{"compound": "Nb₂TiSiC₄", "space_group": "#156", "system": "sheared by +3% between the [1-100] and [0001] axes", "method": "r²SCAN", "wavenumber of the lowest-lying optical phonon at the Brillouin zone centre (negative if imaginary) [1/cm]": 85.86}
{"compound": "chalcopyrite CuGaSe₂", "space_group": "#122", "system": "(100) biaxial strain, ε = +0.5%", "method": "r²SCAN+D4", "atomic volume [Å^3/atom]": 21.6, "experimental value": "unstrained CuGaSe2 (I-42d): volume = 21.76 Å³/atom (293 K, diffraction)"}
{"compound": "VSe2", "space_group": "R3m", "system": "at 3 GPa", "method": "r²SCAN+D3(BJ)", "total magnetic moment per atom [μ_B/atom]": 0.33}
{"compound": "Ga4AlN5", "space_group": "R3m", "method": "GGA-PBEsol", "static εr": 10.1}
{"compound": "PbCu₂O₂", "space_group": "#141", "method": "HSE", "calculated E_gap [eV]": 1.67, "experimental value": "PbCu2O2 (C2/c): band gap = 1.7 eV (powder, optical measurement)"}
{"compound": "NaAgO₂", "space_group": "#15", "method": "r²SCAN", "calculated E_gap [eV]": 1.44}
{"compound": "WAu₅", "space_group": "#155", "method": "EAM (force field)", "wavenumber of the lowest-lying optical phonon at the Brillouin zone centre (negative if imaginary) [1/cm]": 49.39}
{"compound": "KPt₂Se₃", "space_group": "#166", "method": "HSE", "calculated E_gap [eV]": 1.62}
{"compound": "Lu₂NiZn", "space_group": "#225", "method": "optB88-vdW", "calculated E_gap [eV]": 0.00}
{"compound": "Al₅P₄Sb", "space_group": "#82", "method": "GGA-PBEsol", "bulk modulus [GPa]": 79}
{"compound": "Cs₂HgGeSe₄", "space_group": "#121", "system": "[110] axis strained uniaxially by -1.2%", "method": "r²SCAN+rVV10+SOC", "atomic volume [Å^3/atom]": 31.7}
{"compound": "NiInSn", "space_group": "#46", "method": "HSE", "remark": "without LO-TO splitting", "top zone-centre optical mode [1/cm]": 193}